DFT results

compound; space group; system; functional; remark; result; measured
cubic NbFeIrAl; No. 216; (110)-oriented surface, 4.3 Å thick layer; DFT (PBEsol); -; net spin moment 0.00 Bohr magnetons per atom; -
triclinic Cr3Se4; No. 2; neutral vacancy on the Se sublattice (VSe) (4-fold site), 28 atoms/cell; hybrid DFT (HSE06); -; "near-Fermi-level density of states (DOS, window half-width ≈ 0.4 eV) 0.104 states/eV per atom; total spin moment m_s of the cell 0.000 Bohr magnetons; largest local magnetic moment (spin contribution) 3.327 Bohr magnetons"; -
monoclinic Ba2InTe4; No. 11; -; PET-OMat-S (machine-learned potential); without LO-TO splitting; top zone-centre optical mode 179 1/cm; -
wolframite-type ScNbO4; P2/c; Ta substituting for Nb, 1 in 4; DFT (PBEsol); -; "theoretical largest spacing between adjacent energy levels near the Fermi level 3.607 eV; theoretical energy gap between occupied and unoccupied states 3.607 eV"; undoped ScNbO4 (monoclinic wolframite-type, P2/c): band gap 4.8 eV (powder, UV-vis diffuse reflectance)
VCr2Fe6; Immm; -; MACE-MPA-0 (machine-learned potential); -; bulk elastic modulus 174 GPa; -
orthorhombic YTaN2O; No. 26; (110)-oriented surface, 9.4 Å thick layer; HSEsol; -; theoretical minimum direct band gap 3.552 eV; bulk YTaN2O (alloy, Pnma): band gap 2.1 eV (diffuse reflectance)
monoclinic Ga2AlP3; No. 8; neutral vacancy on the Al sublattice (VAl) (site 1 of 2), relative to the pure elements, supercell of 36 atoms; SevenNet-l3i5 (machine-learned potential); -; defect formation energy 3.57 eV; -
monoclinic ordered GaP0.8Sb0.2; No. 8; -; r2SCAN+SOC; doubtful; hole effective mass m_h* harmonically averaged over directions 0.202 m₀; -